At the r2SCAN meta-GGA level, MgCd2ZnSe4 (space group Amm2, No. 38) shows an average volume per atom of 27 Å³ per atom. At the SevenNet-0 (machine-learned potential) level, MnHgSeTe (space group P3m1) (remark: not the ground state) shows a VRH shear modulus G of 8.44 GPa, a VRH Young's modulus of 23.75 GPa, an elastic modulus C11 of 51.23 GPa, an elastic modulus C12 of 36.60 GPa, an elastic modulus C13 of 35.74 GPa and an elastic modulus C33 of 67.96 GPa. According to DFT (PBE), NbOs2Al (space group Fm-3m) has a ΔHf of -0.4 eV/atom. At the DFT-LDA level, Mg2ZnO3 (space group P-3m1, No. 164) (-2% biaxial strain in the (0001) plane) shows a unit-cell edge length a of 2.904 angstrom, a lattice constant c of 7.304 angstrom, a mass density of 5.044 g/cm^3, a mean NN distance of 2.062 angstrom, a minimum first-shell distance around O of 2.052 angstrom and a maximum first-shell bond length around oxygen of 2.098 angstrom. According to PET-OMAD-S (machine-learned potential), ZrHf7Si8 (space group Pmmm) has an average volume per atom of 17 Å³ per atom. According to PBE0@PBE, MgAg6Cl8 (space group Fm-3m, No. 225) has a calculated direct band gap of 3.407 eV. At the PET-MAD-S 1.6 (machine-learned potential) level, Os (space group P63/mmc, No. 194) (at 5 GPa) shows an average volume per atom of 14 Å³ per atom. As measured, Os (P63/mmc) at ambient pressure has a volume of 13.98 Å³/atom (diffraction). At the GFN1-xTB (tight binding) level, wurtzite SiGe (space group P63mc, No. 186) (remark: without LO-TO splitting) shows a top zone-centre optical mode of 333 cm-1. In the lab, Si0.5Ge0.5 (diamond-type random alloy, Fd-3m) shows a highest zone-centre phonon of 490 cm⁻¹ (film, 300 K, Raman scattering). According to PET-OMat-S (machine-learned potential), CoNi4Si10 (space group Immm, No. 71) has a ΔHf of -0.4 eV/atom. According to DFT (PBE), WSiC2 (space group P3m1, No. 156) (+2.25% biaxial strain in the (0001) plane) has a DOS near EF (about ±0.2 eV) of 0.251 states/eV per atom, a mean Fermi speed of 4.674 10⁵ m/s, an energy relative to the unstrained structure of 16.49 meV atom⁻¹ and a mean in-plane stress (negative in compression) of 9.729 GPa. At the DFT (PBE) level, W3MoO12 (space group Pmmm) (+1% uniaxial strain along [100], other dimensions held) shows a mean NN distance of 1.916 angstrom, a minimum first-shell distance around O of 1.907 angstrom and a maximum first-shell bond length around oxygen of 1.931 angstrom. At the PBE+D3(BJ) level, W2TiVS8 (space group Pmm2, No. 25) shows a mass density of 5.763 g/cm^3, a mean NN distance of 2.380 angstrom, a unit-cell edge length a of 3.171 angstrom, a lattice constant b of 11.86 angstrom, a lattice constant c of 5.540 angstrom and an average of the 6 shortest interatomic distances from the Ti site of 2.412 angstrom. At the DFT (PBE) level, GeSn4SeTe4 (space group I4mm, No. 107) shows an average volume per atom of 31 Å³ per atom. At the MACE-MPA-0 (machine-learned potential) level, Pb2ScTaO6 (space group P4/mmm, No. 123) (remark: without LO-TO splitting) shows a top zone-centre optical mode of 734 cm-1. In the lab, Pb2ScTaO6 (Fm-3m) shows a highest zone-centre phonon of 830 cm⁻¹ (Raman scattering). At the DFT (PBE) level, TaNbN (space group P3m1, No. 156) (+0.5% uniaxial strain along [0001]) shows an average volume per atom of 14 Å³ per atom. At the PET-OMat-S (machine-learned potential) level, B27 TiSi (+1% uniaxial strain along [010], other dimensions held) shows a frequency of the lowest Γ-point optical mode (negative values denote imaginary frequencies) of 167.1 cm-1. According to DFT (PBE), a two-dimensional crystal of HfS2 has a calculated direct band gap of 2.077 eV. At the vdW-DF-cx level, Co2PI (space group P-6m2, No. 187) (on the lattice of Mn2PI) shows a magnetic moment of 0.3 μB/atom. At the PET-OMat-S (machine-learned potential) level, Ge3Hf3N8 (space group P-6, No. 174) shows a frequency of the lowest Γ-point optical mode (negative values denote imaginary frequencies) of -131.9 cm-1. At the GFN1-xTB (tight binding) level, Ge3C (space group P3m1, No. 156) shows an elastic modulus C33 of 208.2 GPa, an elastic modulus C44 of 34.33 GPa, an isotropic Poisson ratio (VRH) of 0.350, an empirically predicted hardness HV of 4.765 GPa, a polycrystalline P-wave velocity of 5.158 km/s and a transverse acoustic velocity vT in polycrystalline form of 2.477 km/s. According to DFT (PBE), La2Co2Al (space group P4/mbm, No. 127) has a magnetic moment of 0.0 μB/atom. At the GLLB-SC level, PbZnS2 (space group P3m1, No. 156) (remark: doubtful) shows a CBM effective mass of 0.46 m_0. According to SevenNet-0+D3(BJ) (machine-learned potential), ferroelectric LiNbO3 (at 6 GPa) (remark: without LO-TO splitting) has a top zone-centre optical mode of 869 cm-1. In the lab, LiNbO3 (R-3) at ambient pressure shows a highest zone-centre phonon of 738 cm⁻¹ (powder, Raman scattering). According to DFT (PBEsol), CdZnSn4O10 (space group Amm2, No. 38) (+2% biaxial strain in the (010) plane, other dimensions held) has an energy relative to the unstrained structure of 10.21 meV atom⁻¹ and a mean in-plane stress (negative in compression) of 6.287 GPa. According to GFN1-xTB (tight binding), In6AlP5As2 (space group R3m) (+1.5% biaxial strain in the (0001) plane) has an energy relative to the unstrained structure of 3.819 meV atom⁻¹ and a mean in-plane stress (negative in compression) of 1.563 GPa. According to optB86b-vdW, CuGaS2 (space group P3m1, No. 156) (+2% biaxial strain in the (10-10) plane) has a calculated Eg of 0.0 eV. Experiment gives unstrained CuGaS2 (chalcopyrite, I-42d) a band gap of 2.53 eV (298 K, direct). At the DFT (PBE) level, KScHf2O6 (space group Amm2, No. 38) (at 10 GPa) shows an average volume per atom of 13 Å³ per atom. According to rSCAN, VN (space group Fm-3m, No. 225) (on the lattice of NbN) has a DOS near EF (about ±0.2 eV) of 1.103 states/eV per atom, a mean Fermi speed of 1.922 10⁵ m/s, a spin polarization ratio near the Fermi energy of 86.14 % and a maximum site-projected spin moment of 1.805 μ_B. According to DFT (PBEsol), RhCo4Ag (space group P-6, No. 174) (+1.5% biaxial strain in the (10-10) plane) has a DOS near EF (about ±0.2 eV) of 0.880 states/eV per atom, a spin polarization ratio near the Fermi energy of -67.77 % and a maximum site-projected spin moment of 1.860 μ_B. At the DFT (PBE) level, NaCaAsO4 (space group Pnma) (+3% biaxial strain in the (001) plane) shows a mean in-plane stress (negative in compression) of 3.151 GPa. At the DFT (PBE) level, a two-dimensional crystal of WMoS4 (-0.75% uniaxial strain in its plane, at right angles to a shortest lattice vector) shows an energy relative to the unstrained structure of 0.663 meV atom⁻¹ and a uniaxial stress as force per unit width (positive for tension) of -0.993 N/m. At the PW91 level, SnSi2 (space group P6/mmm) (at 3 GPa) (remark: doubtful: it includes the strain energy of another functional's geometry) shows an enthalpy difference with respect to the Imma structure of 259.9 meV atom⁻¹.